{"formula": "Ni2GeSi", "sg": "Pmn21", "case": "-1% biaxial strain in the (010) plane", "xc": "GGA-PBEsol", "longest distance from Ni to its first shell of neighbours [Å]": 2.878, "strain normal to the (010) plane [%]": 1.030}
{"formula": "La2O2Se", "sg": "P-3m1", "case": "+0.5% biaxial strain in the (10-10) plane", "xc": "GGA-PBEsol", "remark": "doubtful", "mean electron effective mass [electron masses]": 0.86}
{"formula": "Hf4MoN5", "sg": "R-3m", "xc": "MACE-MPA-0 (machine-learned potential)", "volume [Å³ per atom]": 11.5}
{"formula": "germanium-IV", "case": "P = 8 GPa", "xc": "DFT-LDA", "density of states within about 0.2 eV of the Fermi level [states/eV per atom]": 0.199}
{"formula": "Cd2PCl", "case": "two-dimensional crystal, in-plane uniaxial ε = +0.8%, ⊥ shortest lattice translation", "xc": "MS2", "remark": "doubtful", "ionization potential [eV]": 4.55}
{"formula": "boron nitride (BN)", "case": "two-dimensional crystal", "xc": "HSE06@PBE", "theoretical smallest direct gap [eV]": 6.129}
{"formula": "CdAlGaTe4", "sg": "I-4", "xc": "SevenNet-l3i5 (machine-learned potential)", "remark": "without LO-TO splitting", "highest zone-center phonon frequency [cm⁻¹]": 303}
{"formula": "copper dialuminide (CuAl2)", "sg": "Cmcm", "xc": "GGA-PBE", "density of states within about 0.2 eV of the Fermi level [states/eV per atom]": 0.343}
{"formula": "zinc-blende mercury(II) selenide", "sg": "F-43m", "lab value": "volume 28.15 Å³/atom (diffraction)", "xc": "PBE+D3", "volume [Å³ per atom]": 29.4}
{"formula": "Ba4FeNiO8", "sg": "Pc", "xc": "r²SCAN+rVV10", "remark": "doubtful: it includes the strain energy of another functional's geometry", "formation energy [eV per atom]": -2.31}
{"formula": "AlIn3P4", "sg": "P-43m", "xc": "GGA-PBE", "lowest optical phonon at the zone centre (negative if imaginary) [cm⁻¹]": 64.56}
{"formula": "In4Te2SeS", "sg": "P3m1", "case": "-3% biaxial strain in the (0001) plane", "xc": "PBE+D3(BJ)", "strain normal to the (0001) plane [%]": 1.897}